DFT results

B1-MoN by DFT (PBE) → mean atomic volume 10.2 Å3/atom [observed: MoN (P63mc): volume 10.01 Å³/atom (diffraction)]
B20 MnSi [P213], +0.5% biaxial strain in the (001) plane by PET-OMat-S (machine-learned potential) → mean atomic volume 11.6 Å3/atom [observed: unstrained MnSi (P213): volume 11.82 Å³/atom (diffraction)]
LiSbO2 [P3m1], at 1 GPa by r2SCAN+rVV10 (remark: doubtful: it relaxed to a cell whose proportions differ from the given one's by over 8%) → mean atomic volume 15.3 Å3/atom
NbP [P-6m2], under biaxial strain of -0.75% in the (0001) plane by DFT (PBE) → mean atomic volume 16.0 Å3/atom
ScInAl2N4 [I-4], +2.4% [001] uniaxial strain by PET-OMAD-S (machine-learned potential) → mean atomic volume 12.5 Å3/atom
SiGe [P3m1], +1% uniaxial strain along [0001] by Tersoff (force field) → mean atomic volume 21.4 Å3/atom
Cs2CuMn3F12 [R-3m] by PBE+U → mean atomic volume 16.8 Å3/atom
Sr2InNbO6 [Fm-3m] by r2SCAN meta-GGA → mean atomic volume 13.7 Å3/atom [observed: Sr2InNbO6 (P21/c): volume 13.36 Å³/atom (diffraction)]
CaLu2ZrCu4 [R-3m], +0.75% [0001] uniaxial strain by DFT (PBE) → mean atomic volume 19.7 Å3/atom
Ga5N2As3 [Imm2], 3 GPa by PET-MAD-S 1.6 (machine-learned potential) → mean atomic volume 17.0 Å3/atom
TiS2 [P-3m1], under biaxial strain of +1% in the (0001) plane by PBE+D3(BJ) → mean atomic volume 18.2 Å3/atom [observed: unstrained TiS2 (P-3m1): volume 19.14 Å³/atom (diffraction)]
In5Al3P7As [Cm] by DFT (PBEsol) → mean atomic volume 23.7 Å3/atom
Mg4SSe2Te [P3m1] by MACE-MPA-0 (machine-learned potential) → mean atomic volume 27.9 Å3/atom
ZnTe [P6_222] by MACE-MPA-0+D3(BJ) (machine-learned potential) → mean atomic volume 25.4 Å3/atom [observed: ZnTe (F-43m): volume 28.22 Å³/atom (diffraction)]
InTe2 [P-3m1] by DFT (PBE) → mean atomic volume 30.8 Å3/atom
PbSi5 [P3m1], -2.4% [0001] uniaxial strain by MACE-MPA-0 (machine-learned potential) → mean atomic volume 23.2 Å3/atom
ZrTiSi2 [P21/m] by DFT (PBE) → mean atomic volume 16.4 Å3/atom
HfTiZr2O8 [P-42m], -3% [001] uniaxial strain by PET-OMAD-S (machine-learned potential) → mean atomic volume 10.5 Å3/atom
ScVGaAs [Pmn21] by PET-MAD-S 1.6 (machine-learned potential) → mean atomic volume 16.4 Å3/atom
CSi3O8 [C2] by DFT (PBEsol) → mean atomic volume 11.8 Å3/atom
Co2Cu [I4/mcm] by MEAM (force field) → mean atomic volume 12.6 Å3/atom
Cu2NiSn [Amm2], -1.2% [010] uniaxial strain by SevenNet-0 (machine-learned potential) → mean atomic volume 13.8 Å3/atom [observed: unstrained Cu2NiSn (Fm-3m): volume 13.26 Å³/atom (diffraction)]
CuAu-ordered Al0.5Ga0.5As by PBE+D3(BJ) → mean atomic volume 22.8 Å3/atom
ordered Cd0.25Hg0.75Se [P-43m], under biaxial strain of -1% in the (001) plane by PET-MAD-S 1.6 (machine-learned potential) → mean atomic volume 29.4 Å3/atom